## ordered Sn0.25Si0.75 (space group Pmma, #51)
DFT-PBE results
unit cell dimension a: 3.994 angstrom
unit-cell edge length b: 4.084 angstrom
c: 11.64 angstrom
crystal density: 3.551 g cm⁻³
average nearest-neighbor distance ⟨dNN⟩: 2.440 angstrom
shortest bond length from Si to its first coordination sphere: 2.393 angstrom

## M'-lutetium tantalate (space group P2/c, #13), +2% uniaxial strain along [010]
DFT-PBEsol results
remark: doubtful
CBM effective mass: 2.01 m_e

## hcp titanium
DFT-PBEsol results
near-Fermi-level density of states (DOS, window half-width ≈ 0.2 eV): 1.065 states/eV per atom
average vF: 2.757 10⁵ m/s
direction-averaged Drude plasma frequency: 3.971 eV
basal-plane Drude plasma energy ħω_p: 3.939 eV
c-axis unscreened plasma energy: 4.035 eV
orientation-averaged ρλ product: 11.25 10⁻¹⁶ Ω m²
observed: plasma energy = 2.52 eV (Drude fit by eye to infrared optical constants)

## ordered Hf0.5Zr0.5N (space group Pmmn, #59), +1% biaxial strain in the (001) plane
DFT-r2SCAN results
cell volume per atom: 12 Å³ per atom